Task: estimate the HSE12 result for rhombohedral Ge3Si [R3m] (+1% biaxial strain parallel to (0001)).
Answer: calculated minimum direct band gap 1.122 eV, elastic strain energy 3.000 meV/atom and half-trace of the in-plane stress tensor (compression negative) 1.997 GPa

Q: What does r2SCANh give for rhombohedral BaSrSe2O6 [R-3] (uniaxial strain ε = +0.5% along [1-100])?
A: The calculated minimum direct band gap is 5.781 eV.

Q: What does DFT-LDA give for orthorhombic In2GaAl2As5 [Imm2]?
A: The calculated minimum direct band gap is 0.663 eV.

Q: What does RS-DDH+SOC give for Ag2InGaS4 [I-4]?
A: The calculated minimum direct band gap is 1.872 eV.

Q: What does DD-PBE0 give for SrPtO3 [P63mc] (on the lattice of SrNiO3)?
A: The calculated minimum direct band gap is 2.477 eV.

Q: What does WC give for tetragonal SrHfO3 [I4/mcm] (+1% biaxial strain in the (001) plane)?
A: The calculated minimum direct band gap is 4.078 eV.
When SrHfO3 (Pnma) is measured, the band gap is 6.1 eV (film, spectroscopic ellipsometry).

Task: estimate the N12-SX result for K2AuAs [Cmcm].
Answer: calculated minimum direct band gap 1.540 eV

Task: estimate the BEEF-vdW result for alpha-rhombohedral B.
Answer: calculated minimum direct band gap 1.872 eV
Experimentally, B (amorphous) has a smallest direct gap of 1.38 eV (film, from spectral dependence of imaginary permittivity, optical constants).

Task: estimate the r²SCAN result for rhombohedral CdZnO2 [R3m].
Answer: calculated minimum direct band gap 0.240 eV

Q: What does HSE give for rhombohedral MgCd3S4 [R3m] (-1.5% biaxial strain parallel to (10-10))?
A: The calculated minimum direct band gap is 2.438 eV, the elastic strain energy is 2.974 meV/atom and the half-trace of the in-plane stress tensor (compression negative) is -1.280 GPa.

Task: estimate the r2SCAN+D4 result for monoclinic AgAl2Se3I [Cm] (using the AgAl2S3I cell parameters).
Answer: calculated minimum direct band gap 2.226 eV

Task: estimate the r2SCANh+SOC result for orthorhombic Cs3Li2I5 [Imm2].
Answer: calculated minimum direct band gap 4.702 eV

Task: estimate the HSE result for trigonal Al5BN6 [P31m] (ε = +3% along [0001], all other strain components zero).
Answer: calculated minimum direct band gap 5.784 eV

Task: estimate the SCAN+rVV10 result for rhombohedral CaSrSeTe [R3m].
Answer: calculated minimum direct band gap 2.791 eV

Task: estimate the r2SCAN0 result for orthorhombic TiF4 [Fdd2].
Answer: calculated minimum direct band gap 7.867 eV

Q: What does GGA-PBEsol give for tetragonal NaCa2PO [P4/mmm]?
A: The calculated minimum direct band gap is 0.916 eV.

Q: What does GLLB-SC give for delafossite CuAlO2 [R-3m]?
A: The calculated minimum direct band gap is 4.483 eV.

Q: What does evGW@r2SCAN give for tetragonal Rb2RuO2Cl4 [I4/mmm] (using the Cs2RuO2Cl4 cell parameters)?
A: The calculated minimum direct band gap is 5.409 eV.

Task: estimate the HSE result for geikielite (MgTiO3) (ε = -3.6% along [1-100], all other strain components zero).
Answer: calculated minimum direct band gap 5.392 eV, elastic strain energy 15.31 meV/atom and uniaxial stress (+ tensile, − compressive) -13.73 GPa
Experimentally, unstrained MgTiO3 (R-3) has a band gap of 3.7 eV (298 K).

Q: What does B1WC give for MgPb4S5 [R3m]?
A: The calculated minimum direct band gap is 2.009 eV.

Task: estimate the HSE result for cubic LiHfRhGe [F-43m].
Answer: calculated minimum direct band gap 2.484 eV

Q: What does r²SCAN give for monoclinic Rb2AcBiS4 [P2/m] (under an applied pressure of 6 GPa)?
A: The calculated minimum direct band gap is 2.590 eV.

Q: What does HSE give for triclinic NaSe [P-1]?
A: The calculated minimum direct band gap is 2.140 eV.

Task: estimate the GGA-PBEsol result for Ga2AlN3 [P3m1] (+3% uniaxial strain along [0001]).
Answer: calculated minimum direct band gap 2.027 eV
When Ga2AlN3 (alloy, P63mc) is measured, the band gap is 4.09 eV (film, photoluminescence peak).